an optimally tuned hybrid (PBE-based) gives HfO2 (P42/nmc) a tuned share of exact exchange at short range of 26.3 % and a spread of the Wannier function that it's tuned on of 1.15 Å².

r2SCAN gives the (131) surface of Sc2Al3 (Fdd2) a surface energy of 1.47 J/m2.

r2SCAN predicts that tetragonal Hf-Ni compound HfNi₂ (I4/mmm) has a formation energy of -0.39 eV/atom.

r2SCAN predicts that cubic Pd₆Ag₂P (palladium silver phosphide) (Fm3̄m) has a theoretical band gap of 0.00 eV.

r2SCAN predicts that MnScGaS4 (Imma) has a formation energy of -1.37 eV/atom.

r2SCAN predicts that tetragonal Sm-Co-In compound SmCoIn₅ (P4/mmm) has a phonon-limited resistivity at 300 K of 13.1 μΩ cm.

r2SCAN gives Zr2BS (R-3m) a volume of 16.5 Å³/atom.

r2SCAN predicts that ScTi2N3 (Immm) has a volume of 10.0 Å³/atom.

r2SCAN predicts that rhombohedral Mg₃In₂Se₆ (magnesium indium selenide) (R3) has a lattice thermal conductivity along a at 300 K by the Boltzmann equation in r2SCAN of 3.61 W/(m K), a lattice thermal conductivity along b at 300 K by the Boltzmann equation in r2SCAN of 3.61 W/(m K), a lattice thermal conductivity along c at 300 K by the Boltzmann equation in r2SCAN of 4.20 W/(m K), a free path beyond which half of the heat is carried at 300 K by the Boltzmann equation in r2SCAN of 89.3 nm, a mean lattice thermal conductivity with one isotope of each element at 300 K by the Boltzmann equation in r2SCAN of 3.86 W/(m K) and a share of the heat-carrying phonons' scattering that is by four-phonon collisions at 300 K by the Boltzmann equation in r2SCAN of 9.8 %.

r²SCAN+U predicts that Cu2V2O7 (P-1) (remark: without scattering by spins) has a lattice thermal conductivity along a at 300 K by the Boltzmann equation in r2SCAN+U of 3.17 W/(m K), a lattice thermal conductivity along b at 300 K by the Boltzmann equation in r2SCAN+U of 2.20 W/(m K), a lattice thermal conductivity along c at 300 K by the Boltzmann equation in r2SCAN+U of 2.59 W/(m K), a lattice thermal conductivity in its best direction at 300 K by the Boltzmann equation in r2SCAN+U of 3.68 W/(m K) and a mean lattice thermal conductivity with one isotope of each element at 300 K by the Boltzmann equation in r2SCAN+U of 2.74 W/(m K).

r2SCAN predicts that La2Al2Ge3 (C2/m) has a spread of the superconducting gap over the Fermi surface in r2SCAN, with any correction for spin-orbit coupling of 39 %, a London penetration depth without defects in r2SCAN, with any correction for spin-orbit coupling of 103 nm, a coherence length without defects in r2SCAN, with any correction for spin-orbit coupling of 111 nm, a product of λ and the phonons' mean square energy in r2SCAN, with any correction for spin-orbit coupling of 192 meV² and a logarithmic mean energy of the phonons that couple in r2SCAN, with any correction for spin-orbit coupling of 14.0 meV.

HSE06+D3 predicts that rhombohedral C1 I1 N1 (R3m) has a formation energy of 0.70 eV/atom. When it is measured, the formation enthalpy is 166.2 kJ/mol (298 K).

r2SCAN predicts that epsilon-Au₃In has a shear modulus of 19 GPa and a Young's modulus of 53 GPa.

HSE06 predicts that Rb3BiO3 (P213) has a theoretical least direct gap of 4.40 eV.

r2SCAN gives orthorhombic SrTcO₃ a formation energy of -2.43 eV/atom.

r2SCAN predicts that cubic Fe-Pt compound Fe₃Pt (Fm3̄m) has a largest atomic moment of 3.15 μB, a magnetisation of 2.11 T, a size of the spin polarisation at Fermi level of 54 % and a lead of parallel spins over the best other order of 193 meV per magnetic atom. Experimentally, Fe0.75Pt0.25 (Pm-3m) has a saturation moment per atom of 2.15 μB. Experimentally, Fe3Pt (ordered fcc, Pm-3m) has an ordered moment of 2.7 μB (for Fe).

strained cells' stresses (r²SCAN+rVV10) predicts that rhombohedral Sb1 Si1 Te3 (R3̄) (temperature: 300, bands: hse06, carriers: electrons, doping: 19) has a longitudinal modulus, as AMSET was given it of 43 GPa.

r²SCAN+U+rVV10 gives monoclinic Ga1 O8 Se2 V1 (P2₁/c) a net magnetic moment of 0.00 μB/atom.

r²SCAN+rVV10 predicts that tetragonal BaY₂O₂ (barium yttrium oxide) (I4/mmm) has a ratio of the second-greatest to the greatest of the three principal plasma energies of 1, a share of sunlight that a flat surface absorbs of 59 %, a transmittance of daylight through a film 10 nm thick of 66 %, a plasmonic quality −ε1/ε2 at 1550 nm of 0.12, a reflectance at 1550 nm of 59 % and a contrast of the reflectance between polarisations at 1550 nm of 15 points.

r2SCAN gives orthorhombic GdMnO₃ a largest atomic moment of 6.85 μB, a magnetisation of 0.60 T and a lead of parallel spins over the best other order of -14 meV per magnetic atom.

r2SCAN predicts that tetragonal ZnSc₂O₂ (zinc scandium oxide) (I4/mmm) has a product of λ and the phonons' mean square energy in r2SCAN, with any correction for spin-orbit coupling of 219 meV² and a logarithmic mean energy of the phonons that couple in r2SCAN, with any correction for spin-orbit coupling of 17.8 meV.

r2SCAN predicts that orthorhombic Y-Ir-Zn compound Y₃Ir₃Zn (Cmcm) has a formation energy of -0.84 eV/atom.

r2SCAN predicts that TiTaN (P4/nmm) has a resistivity at 300 K of a square wire 8 nm wide in r2SCAN of 41.9 μΩ cm.

PBEsol predicts that monoclinic Pd-Ag-Bi compound Pd₃AgBi (P2₁/m) has a density of 12.55 g/cm³, an energy above competing phases of 20 meV/atom and a states at Fermi level of 0.47 per eV per atom.

a model fitted to full electron-phonon transport (PBEsol, on bands fitted to HSE06's, with spin-orbit coupling) gives hexagonal Al1 C1 O1 Y1 (P6₃mc) a best power factor with holes, as a mean over directions, by a model fitted to full matrix elements of 10 μW/(cm K²).

r2SCAN predicts that spinel CoMn₂O₄ has a free path beyond which half of the heat is carried at 300 K by the Boltzmann equation in r2SCAN of 88.0 nm and a share of the heat-carrying phonons' scattering that is by four-phonon collisions at 300 K by the Boltzmann equation in r2SCAN of 4.0 %.

r2SCAN gives monoclinic MnWO₄ (manganese tungsten oxide) (P2/c) a shear modulus of 56 GPa and a Young's modulus of 149 GPa.

HSE06 predicts that monoclinic O5 Sb1 V1 (C2/c) has a theoretical least direct gap of 3.50 eV.

r2SCAN gives rhombohedral Ni₃Ge₂ (nickel germanide) (R3̄m) a net magnetic moment of 0.00 μB/atom.

HSE06 predicts that LiBC4N4 (P-43m) has a theoretical least direct gap of 8.13 eV.

r2SCAN predicts that orthorhombic SrNb₆O₁₆ (strontium niobium oxide) (Amm2) has a volume of 12.9 Å³/atom.

r²SCAN+rVV10 predicts that the (001) surface of LaTeCl (Pnma) has an ionization energy of 5.96 eV.